Compound	Space group	Case	Functional	Computed band gap by G0W0 [eV]	experimental value
ordered Mg$_{0.2}$Zn$_{0.8}$Te	I$\bar{4}$, No. 82	atoms: as cut	G0W0@r²SCAN	2.85	-
CaSnF6	R-3	-	G0W0@r²SCAN	10.66	-
palmierite-type Ba$_3$Nb$_2$O$_8$	R$\bar{3}$m, No. 166	atoms: as cut	G0W0@r²SCAN	6.71	-
ZnGaAsS	R3m, No. 160	against: water	G0W0@r²SCAN	1.72	-
bismuth zirconium oxide (BiZrO$_4$)	P$\bar{1}$, No. 2	-	G0W0@r²SCAN	2.34	-
MgAl2GeN4	I-42m	-	G0W0@r²SCAN	5.37	-
HgGa2Se2	R-3m	-	G0W0@r²SCAN	2.10	-
radium aluminum oxide (RaAl$_2$O$_4$)	P6$_3$22, No. 182	-	G0W0@r²SCAN	6.49	-
Sr-åkermanite (Sr$_2$MgSi$_2$O$_7$)	P$\bar{4}$2$_1$m, No. 113	-	G0W0@r²SCAN	7.78	optical gap = 7.29 eV (powder, 10 K, host exciton peak in synchrotron VUV excitation spectrum)
Mg$_2$GaPN$_4$	Pmn2$_1$, No. 31	-	G0W0@r²SCAN	4.67	-
CdAlSbTe	R3m, No. 160	-	G0W0@r²SCAN	1.87	-
Cd(HF$_2$)$_2$	Fddd, No. 70	-	G0W0@r²SCAN	9.30	-
Y$_2$(CN$_2$)$_3$	R$\bar{3}$c, No. 167	-	G0W0@r²SCAN	6.34	-
CdSiP$_2$	I$\bar{4}$2d, No. 122	against: GaP	G0W0@r²SCAN	2.10	band gap = 2.2 eV (chalcopyrite, 298 K)
Li$_2$SrSiO$_4$	P3$_1$21, No. 152	-	G0W0@r²SCAN	7.87	-
Zn$_2$SiTe$_4$	I$\bar{4}$, No. 82	-	G0W0@r²SCAN	1.93	-